First-principles data

1. CsVOBrCl3 (P1, #1), -2% biaxial strain parallel to (100): OFR2 strain-induced change in total energy 1.482 meV per atom, direction-averaged in-plane stress σ_ip (positive for tension) -0.391 GPa
2. ZrGe2O6 (P-31m, #162): LDA (remark: doubtful) hole conductivity effective mass (directional harmonic mean) 1.842 mₑ
3. HIrSSe (R3m, #160): MACE-MPA-0 (machine-learned potential) minimum optical phonon frequency ω_min at the Γ point (imaginary modes negative) 172.1 1/cm
4. SrCoGa (P4/nmm, #129): r2SCAN (remark: doubtful) bulk resistivity at room temperature 48.6 μΩ-cm
5. Gd2In (P63/mmc, #194): PBEsol density ρ 8.608 g/cc, nearest-neighbor distance averaged over all atoms 3.173 Å, cell length a 5.357 Å, c-axis length 6.664 Å, Gd-site bond distance averaged over the first neighbor shell 3.434 Å; vs measured: a = 5.413, c = 6.756 Å (diffraction)
6. GdVO4 (P4/nbm, #125), uniaxial strain ∥ [110]: -3%: PBEsol cell length a 5.425 Å, c-axis length 4.780 Å, density ρ 6.432 g/cc, nearest-neighbor distance averaged over all atoms 1.833 Å, shortest Gd–X distance (X in the first shell) 2.352 Å, distance from Gd to its farthest first-shell neighbor 2.397 Å; vs measured: unstrained GdVO4 (I41/amd): density 5.47 g/cm³ (single crystal)
7. CsRbNaIrCl6 (F-43m, #216): PBEsol hole conductivity effective mass (directional harmonic mean) 2.351 mₑ, G_VRH 12.51 GPa, aggregate Young's modulus Y (VRH) 32.00 GPa, highest Gamma-point phonon wavenumber of the calculated cell 340.7 1/cm, Poisson's ratio (Voigt–Reuss–Hill average) 0.279, polycrystalline longitudinal elastic wave velocity v_l 3.151 km s⁻¹
8. ordered Cd0.25Hg0.5Zn0.25Te (Amm2, #38): HSE06 volume per atom 33.7 Å3/atom
9. ordered Si0.5Ge0.5O2 (I-4, #82): HSE06 (remark: doubtful: it includes the strain energy of another functional's geometry) enthalpy of mixing ΔH_mix from the I-42d end members SiO2 and GeO2 9.624 meV per atom
10. PbTiF6 (Fm-3m, #225): PBEsol volume per atom 20.1 Å3/atom
11. Ta3NbCo4Si4 (P-43m): PBEsol compression modulus 217 GPa
12. ScIn2Te2S2 (Cm): PBEsol average distance between Sc and its 6 nearest neighbours 2.766 Å, average distance between In and its 6 nearest neighbours 2.853 Å